{"compound": "N7 V2 W5", "space_group": "Amm2, orthorhombic", "method": "DFT-PBE", "lattice constant a [angstrom]": 2.822, "length of lattice vector b [angstrom]": 2.852, "c-axis lattice parameter [angstrom]": 34.40}
{"compound": "Cl1 I1 Tl2", "space_group": "Amm2, orthorhombic", "method": "rev-vdW-DF2", "volume per atom [Å³/atom]": 35.5}
{"compound": "Ag3Ge", "space_group": "P-6m2", "method": "DFT (LDA)", "lattice constant a [angstrom]": 2.860, "c-axis lattice parameter [angstrom]": 9.216, "ρ_calc [g/cm³]": 10.08, "average nearest-neighbor distance ⟨dNN⟩ [angstrom]": 2.833, "minimum distance between any two atoms [angstrom]": 2.832}
{"compound": "orthorhombic PdGe", "method": "DFT-PBE", "volume per atom [Å³/atom]": 16.5, "measured": "volume 15.75 Å³/atom (diffraction)"}